Computed values

compound & space group & case & method & result & experiment \\
\hline
trigonal PdK2C2 & P-3m1 & -1.5% isotropic strain within the (10-10) plane & PBEsol & calculated E_g (direct) 1.263 eV & unstrained PdK2C2 (P-3m1): smallest direct gap = 2.55 eV (powder, diffuse reflectance) \\
monoclinic Ni2PdPtSi4 & Pm & - & PBE & cell parameter a 5.379 angstrom; unit cell dimension b 3.469 angstrom; c 5.900 angstrom; ρ 8.012 g/cm³; average nearest-neighbour interatomic distance 2.349 angstrom; conventional-cell β 90.42 deg & - \\